Compound, Symmetry, System, measured, Theory, Result
MgZnTe2, Cm, -, -, DFT-PBE, a-axis lattice constant 14.86 Å; b-axis length 4.473 Å; c lattice constant 7.804 Å; lattice angle β of the conventional cell 99.82 degrees
GaAlN2, P-4m2, "oxygen replacing nitrogen (ON) (next to 4 Al), 12.5% O substitution", -, DFT-PBEsol, a-axis lattice constant 3.153 Å; c lattice constant 8.888 Å; mean dopant–neighbour distance over the 4 closest atoms 1.955 Å; relative variation of the volume per atom 1.154 %
PdAu, R-3m, "silver replacing gold (AgAu), +0.8% (0001) biaxial strain ({111} of the parent cubic lattice), 25% Ag-doped", -, DFT-PBEsol, a-axis lattice constant 2.840 Å; c lattice constant 13.56 Å; mean dopant–neighbour distance over the 12 closest atoms 2.816 Å; relative variation of the volume per atom -0.433 %
PtNiSi2, Pmn21, -, -, DFT-PBE, a-axis lattice constant 3.506 Å; b-axis length 5.418 Å; c lattice constant 5.868 Å; density 9.235 g/cm^3; average nearest-neighbor distance 2.369 Å; shortest interatomic distance d_min 2.366 Å
Ti7C3N4, R3m, -, -, DFT-r2SCAN, a-axis lattice constant 3.020 Å; c lattice constant 51.88 Å
NbSeTe, P3m1, -, -, PBE+D3(BJ), a-axis lattice constant 3.515 Å; c lattice constant 25.51 Å
CoPd, Pmmn, -, -, DFT-PBEsol, a-axis lattice constant 2.640 Å; b-axis length 3.546 Å; c lattice constant 5.420 Å; density 10.82 g/cm^3; average nearest-neighbor distance 2.500 Å; shortest interatomic distance d_min 2.490 Å
W3MoO12, Pmm2, "fluorine replacing oxygen (FO) (site 5 of 5), substitution level 1/24", -, DFT-PBE, a-axis lattice constant 5.358 Å; b-axis length 10.70 Å; c lattice constant 4.012 Å; relative variation of the volume per atom -0.089 %
W2CSi, P-6m2, -, -, DFT-PBEsol, a-axis lattice constant 2.970 Å; c lattice constant 6.500 Å; density 13.64 g/cm^3; average nearest-neighbor distance 2.288 Å; shortest interatomic distance d_min 2.209 Å
Zr4GaAlC2, P-6m2, -, -, DFT-PBE, a-axis lattice constant 3.327 Å; c lattice constant 14.44 Å
B20 cobalt monosilicide, -, "aluminum replacing silicon (AlSi), substitution level 1/16", -, DFT-PBEsol, a-axis lattice constant 4.396 Å; mean dopant–neighbour distance over the 13 closest atoms 2.544 Å; relative variation of the volume per atom 0.667 %
GaSe, -, sheet, -, DFT-PBEsol, a-axis lattice constant 3.758 Å; b-axis length 9.852 Å; out-of-plane distance between the outermost atoms 3.227 Å
ZrMo2, I41/amd, under -0.8% of biaxial strain in the (001) plane, -, DFT-PBEsol, a-axis lattice constant 5.282 Å; c lattice constant 7.610 Å
Al2AsSb, P3m1, "zinc replacing aluminum (ZnAl) (site 1 of 6), 16.7% Zn substitution", -, DFT-r2SCAN, a-axis lattice constant 4.162 Å; c lattice constant 20.75 Å; mean dopant–neighbour distance over the 4 closest atoms 2.504 Å; relative variation of the volume per atom -0.533 %
GaIn3N4, P-43m, "magnesium replacing gallium (MgGa), substitution level 1/4", -, DFT-PBE, a-axis lattice constant 4.929 Å; mean dopant–neighbour distance over the 4 closest atoms 2.115 Å; relative variation of the volume per atom 0.752 %
WMoSe2Te2, P3m1, "sulfur replacing selenium (SSe) (site 1 of 4), substitution level 1/12", -, r2SCAN+rVV10, a-axis lattice constant 3.411 Å; c lattice constant 27.33 Å; mean dopant–neighbour distance over the 3 closest atoms 2.421 Å; relative variation of the volume per atom -0.478 %
Pd7Ga3, C2/m, -, "a = 13.595, b = 4.055, c = 5.443 Å (powder XRD, on the paper's own axes)", DFT-r2SCAN, a-axis lattice constant 13.60 Å; b-axis length 4.075 Å; c lattice constant 5.476 Å; lattice angle β of the conventional cell 105.0 degrees
Ag6InSn, P4/mmm, "aluminum replacing tin (AlSn), substitution level 1/4", -, DFT-PBE, a-axis lattice constant 4.233 Å; c lattice constant 8.445 Å; mean dopant–neighbour distance over the 12 closest atoms 2.930 Å; relative variation of the volume per atom -1.425 %
TaSnSe4, P2/m, -, -, rev-vdW-DF2, a-axis lattice constant 6.001 Å; b-axis length 3.652 Å; c lattice constant 6.844 Å; density 6.817 g/cm^3; average nearest-neighbor distance 2.630 Å; lattice angle β of the conventional cell 91.37 degrees
antimony sulfoiodide, Pnma, "selenium replacing sulfur (SeS), substitution level 1/8", -, PBE+D3(BJ), a-axis lattice constant 8.463 Å; b-axis length 4.062 Å; c lattice constant 10.15 Å; mean dopant–neighbour distance over the 3 closest atoms 2.742 Å; relative variation of the volume per atom 0.899 %
HfO2, P42/nmc, -, HfO2 (phase not stated): density = 10 g/cm³, DFT-PBEsol, a-axis lattice constant 3.552 Å; c lattice constant 5.131 Å; density 10.80 g/cm^3; average nearest-neighbor distance 2.057 Å; shortest interatomic distance d_min 2.057 Å
MoSTe, P3m1, "bismuth replacing sulfur (BiS) (site 2 of 4), 25% Bi substitution", -, rev-vdW-DF2, a-axis lattice constant 3.360 Å; c lattice constant 27.33 Å; mean dopant–neighbour distance over the 3 closest atoms 2.959 Å; relative variation of the volume per atom 4.436 %
Cd3ZnSSe3, Cm, -, -, DFT-PBEsol, a-axis lattice constant 15.48 Å; b-axis length 4.143 Å; c lattice constant 7.221 Å; density 5.441 g/cm^3; average nearest-neighbor distance 2.503 Å; lattice angle β of the conventional cell 117.7 degrees
germanium selenide, -, "antimony replacing selenium (SbSe) in a sheet, -1% in-plane biaxial strain, 1 in 16 substituted", -, DFT-PBE, a-axis lattice constant 3.625 Å; out-of-plane distance between the outermost atoms 1.987 Å; mean dopant–neighbour distance over the 3 closest atoms 2.689 Å; relative change in area per atom 0.000 %
tin disulfide, I41/amd, -, -, DFT-PBE, a-axis lattice constant 7.462 Å; c lattice constant 10.54 Å
Ga2Al4PAs5, Cm, "Si substituting for As (site 1 of 5), 1 in 15", -, DFT-PBEsol, a-axis lattice constant 14.79 Å; b-axis length 3.966 Å; c lattice constant 9.514 Å; mean dopant–neighbour distance over the 4 closest atoms 2.401 Å; relative variation of the volume per atom 0.000 %
cubic strontium chloride, -, -, a = 6.98 Å (C1 (fluorite or antifluorite type)), DFT-r2SCAN, a-axis lattice constant 6.997 Å
Li2SiMoTe6, Cm, "selenium replacing tellurium (SeTe) (site 2 of 5), substitution level 1/18", -, DFT-PBE, a-axis lattice constant 12.41 Å; b-axis length 8.372 Å; c lattice constant 7.142 Å; mean dopant–neighbour distance over the 3 closest atoms 2.548 Å; relative variation of the volume per atom -1.076 %
Mo3ReS4Se4, Pm, -, -, PBE+D3(BJ), a-axis lattice constant 5.543 Å; b-axis length 3.193 Å; c lattice constant 12.46 Å; lattice angle β of the conventional cell 90.58 degrees
GaAlP2, P-4m2, "mercury replacing gallium (HgGa), substitution level 1/8", -, DFT-r2SCAN, a-axis lattice constant 3.880 Å; c lattice constant 5.479 Å; mean dopant–neighbour distance over the 4 closest atoms 2.516 Å; relative variation of the volume per atom 1.239 %
Zr2AlAsTe2, P-4m2, -, -, DFT-PBE, a-axis lattice constant 3.791 Å
Cd3ZnSeS3, Pmm2, -, -, DFT-PBE, a-axis lattice constant 4.153 Å; b-axis length 8.271 Å; c lattice constant 5.900 Å